Simulation summary

compound	symmetry	system	method	remark	result	measured
ordered In2Se2.5S0.5	Cm	uniaxial [010] strain of +1.2%	PET-OMat-S+D3(BJ) (machine-learned potential)	without LO-TO splitting	highest optical phonon frequency at Γ 279 cm⁻¹	-
Sn2GeSi	P-4m2	-	hybrid DFT (HSE06)	-	computed smallest valence-to-conduction band gap at the same k-point 0.605 eV	-
strontium hafnate (SrHfO3)	R-3c	-	hybrid DFT (HSE06)	-	computed smallest valence-to-conduction band gap at the same k-point 5.803 eV	SrHfO3 (Pnma): band gap 6.1 eV (film, spectroscopic ellipsometry)
Pt5Fe4	I4/mmm	-	DFT (r2SCAN)	-	a-axis lattice constant 8.023 Å; c-axis length 3.974 Å; crystal density 15.56 g/cm3; avg. NN distance rNN 2.648 Å	-
ZrNbMo4	P-3m1	-	hybrid DFT (HSE06)	-	heat of formation 0.02 eV atom⁻¹	-
GaIr2Hf	I4/mmm	-	hybrid DFT (HSE06)	without LO-TO splitting	highest optical phonon frequency at Γ 201 cm⁻¹	-
MoCs2F5	P4/mmm	-	DFT (PBEsol)	not the ground state	computed E_gap 1.01 eV	-
AgY2Cd	P4/mmm	biaxially strained by +1.2% in the (001) plane	hybrid DFT (HSE06)	-	electronic density of states near the Fermi level (within about 0.2 eV) 0.571 states/eV per atom; Fermi-surface average of vF 5.388 10⁵ m/s; ΔE vs. the undeformed cell 2.459 meV per atom; mean in-plane normal stress in the tension-positive convention 1.402 GPa	-
SnCdPb2Se4	R-3m	-	DFT (r2SCAN)	-	hole effective mass (harmonic mean over directions) 0.266 m_e	-
In3AuBa	I4mm	biaxially strained by +2% in the (110) plane	hybrid DFT (HSE06)	-	atomic volume 28.6 Å3/atom	-
TiPdPtGa	F-43m	-	DFT (LDA)	-	electronic density of states near the Fermi level (within about 0.2 eV) 0.784 states/eV per atom; Fermi-surface average of vF 3.085 10⁵ m/s	-
AlZn2PdBa	Imm2	pressurized to 2 GPa	vdW-DF-cx	-	electronic density of states near the Fermi level (within about 0.2 eV) 0.508 states/eV per atom	-
PdNa2H6	Fm-3m	-	DFT (LDA)	-	hole effective mass (harmonic mean over directions) 0.934 m_e	-
BiCdCsBr6	P312	-	DFT (LDA)	without LO-TO splitting	highest optical phonon frequency at Γ 167 cm⁻¹	-
CuAu-ordered Ga0.5Al0.5N	P-4m2	pressurized to 12 GPa	DFT (PBEsol)	without LO-TO splitting	highest optical phonon frequency at Γ 734 cm⁻¹	-
CuCrTe4	P2/m	biaxially strained by -1.5% in the (100) plane	DFT (PBEsol)	-	atomic volume 24.1 Å3/atom	-
Ca2TeCl2	P-3m1	-	DFT (PBEsol)	-	long-wavelength refractive index n∞ averaged over polarisation directions 2.139; ne − no -0.133	-
LiC2N2Br	C2/m	-	hybrid DFT (HSE06)	-	computed smallest valence-to-conduction band gap at the same k-point 6.518 eV	-
MgZrRhIn	F-43m	-	DFT (r2SCAN)	-	electrical resistivity at 300 K 85.3 uOhm cm	-
zinc-blende boron nitride	-	shear strain of +4.5% between the [110] and [001] directions	DFT (r2SCAN)	without LO-TO splitting	highest optical phonon frequency at Γ 1105 cm⁻¹	unstrained BN (zinc blende (cubic), F-43m): highest zone-centre phonon 1056 cm⁻¹ (Raman scattering)
Cd5S3Te2	R3m	-	Stillinger-Weber (force field)	-	minimum optical phonon frequency ω_min at the Γ point (imaginary modes negative) 38.70 cm⁻¹	-
Zn5MgO6	P-3m1	uniaxial ε_[0001] = +1%, ε⊥ = 0	hybrid DFT (HSE06)	-	computed smallest valence-to-conduction band gap at the same k-point 3.066 eV	-
InPd2Mn	Fm-3m	-	LDA (VWN)	-	electronic density of states near the Fermi level (within about 0.2 eV) 0.500 states/eV per atom; Fermi-surface average of vF 6.685 10⁵ m/s; spin polarisation of the electronic states near the Fermi level -23.92 %; maximum site-projected spin moment 3.870 μB	ordered moment 4.3 μB (for Mn, by neutron diffraction)
YLuO2H2	P-4m2	-	DD-RSH-CAM	-	computed smallest valence-to-conduction band gap at the same k-point 6.333 eV	-